DFT results

DFT (r2SCAN) run on V₂IrC in P6₃/mmc finished: E_form = -0.62 eV per atom
DFT (r2SCAN) run on dysprosium oxysulfate (101) surface in C2/c finished: surface energy = 0.84 J/m²
DFT (r2SCAN) run on double perovskite La₂MgSnO₆ finished: calculated smallest direct band-gap energy E_g,dir = 5.05 eV
Boltzmann equation in r2SCAN run on hexagonal YGaO3 in P63cm finished: Wigner coherence term as a fraction of the total lattice thermal conductivity at 300 K (r2SCAN, Boltzmann transport) = 6.83 %, κ_L,max/κ_L,min at 300 K (r2SCAN, BTE) = 1.54, minimum principal component of κ_ph(300 K) from the BTE at the r²SCAN level = 9.55 W/m·K, mean relative phonon linewidth at 300 K (BTE, r2SCAN) = 2.78 %, directionally averaged lattice thermal conductivity κ_L at 300 K from the r2SCAN phonon BTE = 11.27 W/m·K
r2SCAN+U run on Na₃V₃O₈ in C2/c finished: density = 3.33 g/cm^3, ΔE vs. competing phases = 2 meV/atom
r2SCAN+U run on LiCaUF₈ in I-4 finished: cell volume per atom = 13.6 Å³/atom
HSE06, on the structure from r2SCAN, of the electrons alone, at long wavelengths run on Ag₂HgSiSe₄ in I-4 finished: Δn (HSE06) = 0.002, HSE06 refractive index = 2.711
DFT (r2SCAN) run on V₃Te₄ in C2/m finished: cell volume per atom = 24.5 Å³/atom; vs lab value: volume 22.29 Å³/atom (diffraction)
DFT (r2SCAN) run on MnCo3Ga2 in Cmmm finished: magnetic moment per atom = 0.00 Bohr magnetons per atom
DFT (r2SCAN) run on Mn₂₄Al₅ in I-43m finished: cell volume per atom = 13.5 Å³/atom
hybrid DFT (HSE06) run on Na₂HgGeTe₄ in I-42m finished: calculated smallest direct band-gap energy E_g,dir = 0.64 eV, calculated fundamental gap including spin–orbit effects = 0.50 eV, density = 5.66 g/cm^3, ΔE vs. competing phases = 41 meV/atom
AMSET without the carriers' screening of phonons (r2SCAN's bands fitted to HSE06's, with spin-orbit coupling) run on Cu₂CdO₄ in I4₁/a finished: electron mobility at 900 K (AMSET) = 6 cm²/Vs, AMSET power factor at 900 K and optimal electron doping = 14.1 μW/(cm K²), Seebeck coefficient calculated with AMSET at 900 K and an electron concentration of 10¹⁹ cm⁻³ = -508 μV K⁻¹, ZT at optimal n-type doping (T = 900 K, assumed κ_L) = 0.85, electron mobility μ_e at 900 K along the second-highest-mobility axis (AMSET) = 8 cm²/Vs, polar optical phonon scattering rate of electrons in the pure crystal at 900 K = 166.0 per ps